Calculations on substitutional Se on the Te site in TeO2 in C2/c, no. 15 (1 out of 8) with M08-SO yield a calculated largest gap near EF of 6.621 eV and a calculated E_LUMO − E_HOMO of 6.621 eV. Experiment gives undoped TeO2 (amorphous) an optical gap of 3.79 eV (bulk glass). Calculations on substitutional Al on the Hg site (site 2 of 2) in HgZn3Se4 (mercury zinc selenide) in Cm, no. 8 (x_Al = 25%) with HSE06 hybrid DFT yield a calculated largest gap near EF of 1.570 eV and a calculated E_LUMO − E_HOMO of 0.000 eV. With HSE06 hybrid DFT, we obtain for YScN2 (yttrium scandium nitride) in Pmm2, no. 25 a calculated largest gap near EF of 1.022 eV and a calculated E_LUMO − E_HOMO of 1.022 eV. Calculations on Ga3AlAs2Sb2 in C2, no. 5 with DD-RSH-CAM yield a calculated largest gap near EF of 1.275 eV and a calculated E_LUMO − E_HOMO of 1.275 eV. With DFT (PBEsol), we obtain for Ga6P3As2Sb in Pm, no. 6 a calculated largest gap near EF of 0.395 eV and a calculated E_LUMO − E_HOMO of 0.395 eV. Calculations on neutral interstitial Kr in SrMnTeO6 in P312, no. 149 (supercell size: 27 atoms) with HSE06 hybrid DFT yield a calculated largest gap near EF of 3.172 eV, a calculated E_LUMO − E_HOMO of 3.172 eV, a net spin magnetisation per cell of 9 μ_B and a maximum atom-resolved spin moment of 2.796 μ_B. With r2SCAN0, we obtain for substitutional Te on the Br site in PtBr2I2 in C2/m, no. 12 (1 out of 10) (remark: doubtful) a calculated largest gap near EF of 1.164 eV and a calculated E_LUMO − E_HOMO of 1.164 eV. With HSE06 hybrid DFT, we obtain for O substituting for F (site 5 of 5) in AgSeF5 in Cc (1 in 20) a calculated largest gap near EF of 4.011 eV and a calculated E_LUMO − E_HOMO of 0.000 eV. With HSE06 hybrid DFT, we obtain for Sn substituting for Sb in Cs2PbSbH in P21/m (1 in 8) (remark: doubtful) a calculated largest gap near EF of 0.724 eV and a calculated E_LUMO − E_HOMO of 0.724 eV. Calculations on a neutral Cd-on-Zn antisite in MgCdZn2O4 in Cmmm (32-atom cell) with DFT-LDA yield a calculated largest gap near EF of 0.832 eV and a calculated E_LUMO − E_HOMO of 0.832 eV. With HSE06+D3(BJ), we obtain for Sn3GeSSe7 in P3m1, no. 156 a calculated largest gap near EF of 0.795 eV and a calculated E_LUMO − E_HOMO of 0.795 eV. Calculations on wolframite-type MgMoO4 in P2/c with PBEsol+SOC yield a calculated largest gap near EF of 2.514 eV and a calculated E_LUMO − E_HOMO of 2.514 eV. As measured, MgMoO4 (C2/m) has an optical gap of 4.97 eV (the energy at which the edge's Urbach tails converge, from 100 to 500 K, by optical absorption, on a single crystal). With HSEsol, we obtain for a sheet of MoSeTe a calculated largest gap near EF of 1.702 eV and a calculated E_LUMO − E_HOMO of 1.702 eV. Calculations on SrPS3 in P21/c, no. 14 with B3LYP yield a calculated largest gap near EF of 4.689 eV and a calculated E_LUMO − E_HOMO of 4.689 eV. With HSE06 hybrid DFT, we obtain for substitutional Ga on the B site in In2AlBAs4 in Amm2, no. 38 (1 out of 4) a calculated largest gap near EF of 0.451 eV and a calculated E_LUMO − E_HOMO of 0.451 eV. With HSE06 hybrid DFT, we obtain for neutral interstitial Zn in MoZnInF6 (molybdenum zinc indium fluoride) in P312, no. 149 (supercell size: 27 atoms) a calculated largest gap near EF of 2.786 eV, a calculated E_LUMO − E_HOMO of 2.786 eV, a net spin magnetisation per cell of 9 μ_B and a maximum atom-resolved spin moment of 1.979 μ_B.